{"compound": "MnReS4", "space_group": "P-1", "method": "PBE+D3(BJ)", "cell volume per atom [Å3/atom]": 16.8}
{"compound": "CsCl-type CsBr", "space_group": "Pm-3m", "system": "at 3 GPa", "method": "PET-OMAD-S (machine-learned potential)", "cell volume per atom [Å3/atom]": 33.2}
{"compound": "HfSeTe", "system": "nanosheet, +3.6% biaxial strain in its plane", "method": "PET-OMat-S (machine-learned potential)", "E_strained − E_unstrained [meV per atom]": 20.70, "mean normal membrane stress (tension positive) [N/m]": 2.012}
{"compound": "Ba2SrHf3O9", "space_group": "P4/mmm", "method": "r2SCAN", "remark": "without LO-TO splitting", "highest Γ-point phonon frequency [cm-1]": 788}
{"compound": "β-tin Si", "space_group": "I41/amd", "system": "-1% biaxial strain in the (001) plane", "method": "PET-OMAD-S (machine-learned potential)", "remark": "without LO-TO splitting", "highest Γ-point phonon frequency [cm-1]": 360, "lab value": "unstrained Si (diamond cubic, Fd-3m): highest zone-centre phonon = 520 cm⁻¹ (single crystal, micro-Raman)"}
{"compound": "tetragonal cadmium dichloride", "space_group": "P4₂/nmc, no. 137", "method": "SevenNet-0+D3(BJ) (machine-learned potential)", "remark": "doubtful: the cell is unstable against strain in DFT", "stiffness matrix element C11 [GPa]": 46.48, "stiffness matrix element C12 [GPa]": 50.02, "stiffness matrix element C13 [GPa]": 22.51, "stiffness matrix element C33 [GPa]": 21.32, "stiffness matrix element C44 [GPa]": 0.77}
{"compound": "CuZnO2", "space_group": "P3m1", "method": "PBEsol", "E_form [eV per atom]": -0.92}
{"compound": "orthorhombic Mg₂PtO₄", "space_group": "Imma, no. 74", "system": "-1.5% uniaxial strain along [001]", "method": "LDA", "effective mass of electrons [m0]": 0.70}
{"compound": "half-Heusler LuNiBi", "system": "-1.5% biaxial strain in the (001) plane, other dimensions held", "method": "MACE-MPA-0+D3(BJ) (machine-learned potential)", "lowest ω_opt(Γ) (< 0 if imaginary) [cm-1]": 137.1}
{"compound": "VTaSe4", "space_group": "P-6m2", "system": "spins alternating (0001) planes", "method": "vdW-DF-cx", "near-Fermi-level density of states (DOS, window half-width ≈ 0.4 eV) [states/eV per atom]": 0.562, "largest on-site spin moment [μB]": 0.889}
{"compound": "ZrTiGe2Si2", "space_group": "P2", "system": "-0.5% biaxial strain in the (001) plane", "method": "r2SCAN", "cell volume per atom [Å3/atom]": 16.1}
{"compound": "hexagonal molybdenum monophosphide", "space_group": "P6̄m2, no. 187", "method": "PBE", "E_form [eV per atom]": -0.68}
{"compound": "tetragonal Mg₄CGe", "space_group": "P4/mmm, no. 123", "method": "PBE", "remark": "without LO-TO splitting", "highest Γ-point phonon frequency [cm-1]": 392}
{"compound": "Hg2Zn2S3Se", "space_group": "P3m1", "method": "Stillinger-Weber (force field)", "lowest ω_opt(Γ) (< 0 if imaginary) [cm-1]": 38.63}
{"compound": "cubic MnFe", "space_group": "Pm3̄m, no. 221", "method": "PBE", "near-Fermi-level density of states (DOS, window half-width ≈ 0.2 eV) [states/eV per atom]": 1.189, "Fermi-surface average of vF [10⁵ m/s]": 2.969, "spin polarisation of the electronic states near the Fermi level [%]": 50.56, "Hill-averaged shear modulus GH [GPa]": 96.48, "VRH Young's modulus [GPa]": 253.3, "stiffness matrix element C11 [GPa]": 287.5}
{"compound": "NiAs-type PtSb", "space_group": "P63/mmc", "method": "r2SCAN", "near-Fermi-level density of states (DOS, window half-width ≈ 0.2 eV) [states/eV per atom]": 0.432, "Fermi-surface average of vF [10⁵ m/s]": 8.119}
{"compound": "orthorhombic V₂NbCN₂", "space_group": "Immm, no. 71", "method": "PBEsol", "mass per unit volume [g/cm^3]": 6.968, "avg. NN distance rNN [Å]": 2.068, "a-axis length [Å]": 2.958, "lattice constant b [Å]": 4.242, "c [Å]": 8.920, "avg. NN distance at the V site (6 neighbors) [Å]": 2.086}
{"compound": "tetragonal ordered Hf₀.₇₅Zr₀.₂₅O₂", "space_group": "P4̄m2, no. 115", "method": "AM05", "theoretical energy gap [eV]": 4.32}
{"compound": "zinc-blende copper monoxide", "system": "at 1 GPa", "method": "LDA", "near-Fermi-level density of states (DOS, window half-width ≈ 0.2 eV) [states/eV per atom]": 1.082, "Fermi-surface average of vF [10⁵ m/s]": 2.970, "enthalpy relative to the P63/mmc phase [meV per atom]": -148.6}
{"compound": "hexagonal LaAg₃Si₂", "space_group": "P6/mmm, no. 191", "method": "PBE", "lowest ω_opt(Γ) (< 0 if imaginary) [cm-1]": 56.35}
{"compound": "monoclinic TaPtTe₄", "space_group": "C2/m, no. 12", "system": "at 4 GPa", "method": "PBE+D3(BJ)", "cell volume per atom [Å3/atom]": 24.4}
{"compound": "B2 CoFe", "space_group": "Pm3̄m, no. 221", "system": "-1.2% biaxial strain in the (001) plane", "method": "PBEsol", "theoretical energy gap [eV]": 0.00, "lab value": "unstrained CoFe (phase not stated): band gap = 0 eV (metallic, no gap)"}
{"compound": "orthorhombic copper antimony disulphide", "space_group": "Pnma, no. 62", "method": "PBEsol", "effective mass of electrons [m0]": 0.60}
{"compound": "rhombohedral ordered AlAs₀.₅P₀.₅", "space_group": "R3m, no. 160", "method": "PBE+D3(BJ)", "lowest ω_opt(Γ) (< 0 if imaginary) [cm-1]": 86.14}